Calculated properties

Ge3N8Si3 (space group P-6), uniaxial [11-20] strain of -2%
functional: PET-MAD-S 1.6+D3(BJ) (machine-learned potential)
E_strain: 3.892 meV per atom
axial stress under uniaxial loading (tensile positive): -5.387 GPa

19H-silicon carbide, under biaxial strain of -2.4% in the (0001) plane
functional: Vashishta (force field)
V/N: 10.0 Å³ per atom
experiment: unstrained SiC (P3m1): volume = 10.34 Å³/atom (diffraction)

Pb2ZrTiO6 (space group Pmm2), -1.5% uniaxial strain along [010]
functional: PBEsol
distance from zirconium to the furthest atom in its first coordination sphere: 2.349 angstrom
average strain perpendicular to the loading direction: 0.657 %

δ-AuSn (space group P6_3/mmc), under biaxial strain of -3% in the (11-20) plane
functional: PBE
remark: doubtful
avg. Fermi velocity vF: 10.86 10⁵ m/s

Na-Au-Hg compound NaAuHg (space group P-6m2)
functional: SevenNet-0 (machine-learned potential)
compression modulus: 28 GPa

strontium hafnium oxide Sr4HfO6 (space group R-3c)
functional: PBEsol
remark: doubtful: it includes the strain energy of another functional's geometry
ΔEf: -3.21 eV per atom

Cd-Ce-Pd compound CdCePd (space group P-62m)
functional: SevenNet-0 (machine-learned potential)
V/N: 23.1 Å³ per atom

Pd2NiSi6 (space group I4/mmm), on the lattice of Co2NiSi6
functional: PBE
theoretical E_gap: 0.00 eV

cadmium zinc sulfide CdZn4S5 (space group R3m), under biaxial strain of +2.4% in the (10-10) plane
functional: PBEsol
electron effective mass: 0.15 m_0

Fe-Co-Ni compound Fe2Co3Ni3 (space group P-4m2), under biaxial strain of +2.25% in the (001) plane
functional: MACE-MPA-0 (machine-learned potential)
V/N: 11.4 Å³ per atom

marcasite-type nickel diarsenide, under biaxial strain of +1.6% in the (001) plane
functional: LDA (VWN)
theoretical E_gap: 0.00 eV
experiment: unstrained NiAs2 (β, rammelsbergite, marcasite type, Pnnm): band gap = 0.05 eV (ceramic, approximate thermal gap from 400-500 K data, sintered sample, resistivity versus temperature)

Gd-Cu-Sn compound GdCuSn (space group P6_3mc), uniaxial [1-100] strain of -1%
functional: MACE-MPA-0 (machine-learned potential)
E_strain: 0.829 meV per atom
axial stress under uniaxial loading (tensile positive): -1.195 GPa